With PBE, we obtain for Fe3GeTe2 (P63/mmc) a net moment of 1.05 μB per atom. Measurements on it find a saturation moment per atom of 0.7391 μB (2 K, vibrating-sample magnetometry). With r²SCAN+U, we obtain for Ni9Al2O12 (C2/m) a largest atomic moment of 1.65 μB, a magnetisation of 0.00 T and a lead of parallel spins over the best other order of -78 meV per magnetic atom.